Simulation summary

- rocksalt GaTe, strained +4.5% in shear between [001] and [110]: HSE06 hybrid DFT (remark: without LO-TO splitting) highest optical phonon frequency at Γ 81 cm^-1 [experimental value: unstrained GaTe (monoclinic layered, C2/m): highest zone-centre phonon = 280 cm⁻¹ (300 K, Raman spectroscopy)]
- LaHgAsO (P4/nmm, tetragonal): r2SCAN meta-GGA (remark: without LO-TO splitting) highest optical phonon frequency at Γ 382 cm^-1
- MnPtCu2 (I4/mmm, tetragonal), uniaxial strain ∥ [110]: +4.5%, transverse dimensions constant: DFT (PBEsol) (remark: without LO-TO splitting) highest optical phonon frequency at Γ 225 cm^-1
- ZrAu2Al (P63/mmc, hexagonal): DFT (PBEsol) (remark: without LO-TO splitting) highest optical phonon frequency at Γ 288 cm^-1